Calculated properties

Task: estimate the TASK result for CsS in P-6m2.
Answer: theoretical band gap Eg 2.58 eV

Q: What does DFT-PBEsol give for Fr2AsCl5 in I4mm (+0.75% biaxial strain in the (001) plane) (remark: without LO-TO splitting)?
A: The maximum zone-center phonon frequency (no LO-TO splitting) is 360 1/cm.

Task: estimate the PET-MAD-S 1.6 (machine-learned potential) result for W2ZnS4 in Fd-3m.
Answer: isotropic aggregate VP 4.767 km/s, speed of sound (shear waves, polycrystal) 2.013 km/s and Debye temperature from elastic wave velocities 259.6 K

Q: What does r²SCAN+SOC give for CaAgIn in I4/mmm?
A: The cell volume per atom is 26.2 Å³ per atom.

Q: What does rVV10 give for vanadyl arsenate (VAsO5) in P4/nmm?
A: The reciprocal of the direction-averaged inverse hole effective mass is 1.726 mₑ, the Hill shear modulus is 38.65 GPa, the VRH-averaged elastic modulus E is 97.34 GPa, the second-order elastic constant C11 is 220.4 GPa and the second-order elastic constant C12 is 70.68 GPa.

Q: What does PET-OMAD-S (machine-learned potential) give for Cu2AgSn2 in P-3m1?
A: The bulk modulus is 79 GPa.

Q: What does HLE17 give for MgAl2SeSTe2 in P1 (remark: doubtful)?
A: The reciprocal of the direction-averaged inverse hole effective mass is 0.746 mₑ.

Task: estimate the DFT-PBEsol result for ordered ZnTe0.75Se0.25 in Amm2.
Answer: conduction-band effective mass 0.11 mₑ

Q: What does DFT-PBEsol give for LaPd4Zn in Cmmm?
A: The Debye temperature from elastic wave velocities is 287.2 K.

Q: What does DFT (LDA) give for Ta3ZrW2 in P4/mmm?
A: The average DOS within approximately ±0.2 eV of the Fermi level is 0.944 states/eV per atom.

Q: What does DFT-r2SCAN give for MoCr7 in I4/mmm (+2% biaxial strain in the (001) plane) (remark: without LO-TO splitting)?
A: The maximum zone-center phonon frequency (no LO-TO splitting) is 341 1/cm.

Q: What does MS-B86bl give for CsNaTe in P-6m2?
A: The reciprocal of the direction-averaged inverse hole effective mass is 0.966 mₑ.

Q: What does PET-OMat-S (machine-learned potential) give for corundum V2O3 in R-3c (+1% biaxial strain in the (11-20) plane) (remark: doubtful: it relaxed to a cell whose proportions differ from the given one's by over 8%; without LO-TO splitting)?
A: The maximum zone-center phonon frequency (no LO-TO splitting) is 649 1/cm.

In the lab, SiS2 (Ibam) shows a formation enthalpy of -250 kJ/mol (298 K, thermochemical tables).
Task: estimate the SevenNet-l3i5+D3(BJ) (machine-learned potential) result for silicon disulfide (SiS2) in P2_1/c.
Answer: ΔEf -0.75 eV/atom

Task: estimate the r²SCAN+rVV10 result for Zr3Te2S2Se2 in Cm (remark: doubtful: the cell and its end members may not have kept one structure).
Answer: excess enthalpy over a mechanical mixture of Cm Zr3S4Se2 and Cm Zr3Te4Se2 11.52 meV atom⁻¹

Q: What does DFT-PBEsol give for La2GaSi in Pmc21?
A: The Debye temperature from elastic wave velocities is 257.5 K.